Calculated properties

We ran DFT (LDA) on Ni₅Au₃ (space group Cmmm, orthorhombic) and found that its theoretical band-gap energy is 0.00 eV. We ran HSE12s+SOC on Hf₂Ge (space group I4/mcm, tetragonal) (+1% [001] uniaxial strain) and found that its theoretical band-gap energy is 0.00 eV. Experimentally, unstrained Hf2Ge (I4/mcm) has a band gap of 0 eV (metallic, no gap). When FeAuSb₄ (space group P2/m, monoclinic) is calculated with v2-sregTM, the theoretical band-gap energy is 0.00 eV. When BaAg₂IrF₈ (space group P2/m, monoclinic) (+4.5% (100) biaxial strain) is calculated with DFT-PBEsol, the theoretical band-gap energy is 0.00 eV. We ran DFT-PBEsol on Ti4InAs3 (space group P63/mmc) (+3% biaxial strain in the (11-20) plane) and found that its theoretical band-gap energy is 0.00 eV. We ran DFT (LDA) on Mo₄S₃SeTe₄ (space group P3m1, trigonal) ((0001) biaxial strain, ε_∥ = +3%, ε_⊥ = 0) and found that its theoretical band-gap energy is 0.00 eV. We ran r2SCAN+rVV10 on Sc2Ag (space group I4/mmm) (on the lattice of Ti2Ag) and found that its theoretical band-gap energy is 0.00 eV. We ran DFT-r2SCAN on CaTiAs₂O₈ (space group C2/m, monoclinic) (at the lattice parameters of CaTiP₂O₈) and found that its theoretical band-gap energy is 2.61 eV. We ran DFT-HSE06 on PdSi₃P₄ (space group I4̄2m, tetragonal) and found that its theoretical band-gap energy is 0.93 eV. We ran DFT-HSE06 on In₆N₄PAs (space group P3m1, trigonal) (-2% (0001) biaxial strain) and found that its theoretical band-gap energy is 0.00 eV. We ran DFT-r2SCAN on PbGeTe₆ (space group P4/mmm, tetragonal) (+0.8% (110) biaxial strain) and found that its theoretical band-gap energy is 0.00 eV. We ran r2SCAN+D3(BJ) on 4Hc-TaSe₂ (space group P6₃mc, hexagonal) (+0.5% (0001) biaxial strain) and found that its theoretical band-gap energy is 0.00 eV. Experiment gives unstrained TaSe2 (P63/mmc) a band gap of 0 eV (a metal, no gap). We ran r2SCAN+rVV10 on GeTe (space group Pmma, orthorhombic) and found that its theoretical band-gap energy is 0.00 eV. As measured, GeTe (R3m) has an optical gap of 0.8 eV (crystalline, approximate absorption edge, probably Burstein-shifted above the true gap). We ran GLLB-SC on Ba₂HfSe₄ (space group P2₁/m, monoclinic) (under +2.25% shear between [100] and [010]) and found that its theoretical band-gap energy is 4.00 eV. We ran SCAN on InSiS₃ (space group P3̄1m, trigonal) and found that its theoretical band-gap energy is 1.76 eV. When WPd₈ (space group I4/mmm, tetragonal) is calculated with DFT-HSE06, the theoretical band-gap energy is 0.00 eV.